Simulation summary

Q: What does DFT-r2SCAN give for In3GaAl2P6 [P1] (remark: doubtful)?
A: The electron effective mass is 0.35 m_0.

Q: What does DFT-r2SCAN give for Mg6S2Se3Te [No. 6]?
A: The electron effective mass is 0.23 m_0.

Task: estimate the DFT-r2SCAN result for a two-dimensional crystal of Hf2TiSnS8 [No. 8] (2L).
Answer: electron effective mass 0.38 m_0

Q: What does WC give for Zn2HfGeO6 [No. 146]?
A: The electron effective mass is 0.30 m_0.

Task: estimate the DFT-PBE result for Sc6Al3InN10 [Amm2].
Answer: electron effective mass 0.27 m_0

Task: estimate the PBE+D3(BJ) result for a two-dimensional crystal of SnSSe [No. 11] (1-layer) (remark: doubtful).
Answer: electron effective mass 0.34 m_0

Task: estimate the DFT-r2SCAN result for HfZrGe2O8 [P422] (remark: doubtful).
Answer: electron effective mass 1.54 m_0

Q: What does DFT-r2SCAN give for a two-dimensional crystal of BiSbS3 [No. 8] (1-layer)?
A: The electron effective mass is 0.29 m_0.

Task: estimate the DFT-PBE result for Cs2AgGaCl6 [No. 164].
Answer: electron effective mass 0.74 m_0

Q: What does mBJ give for CdGa2S4 [No. 5]?
A: The electron effective mass is 0.30 m_0.
As measured, CdGa2S4 (I-4) has an electron mass of 0.21 m_e (single crystal, along c, 10 K, analysis of measured exciton spectra).

Task: estimate the PBE+D3(BJ) result for a two-dimensional crystal of NbSe2Br2 [No. 2] (1-layer).
Answer: electron effective mass 0.95 m_0

Q: What does DFT-PBE give for a sheet of Bi2Te3?
A: The electron effective mass is 0.09 m_0.

Task: estimate the DFT-r2SCAN result for ordered Cd0.8Zn0.2Te [No. 44].
Answer: electron effective mass 0.09 m_0

Task: estimate the DFT (LDA) result for Cs2NbSbO6 [No. 225].
Answer: electron effective mass 0.31 m_0

Q: What does LDA (VWN) give for a two-dimensional crystal of Sb2S3 [No. 166] (3L)?
A: The electron effective mass is 0.14 m_0.

Task: estimate the rev-vdW-DF2 result for a two-dimensional crystal of SnHfO3 [No. 148] (1-layer) (remark: doubtful).
Answer: electron effective mass 1.35 m_0